Benchmark for SrCd(SeO3)2 (P21/c)

Volume: measured: 16.25 Å³/atom (273 K, diffraction) | calculated: r2SCAN 16.43 Å³/atom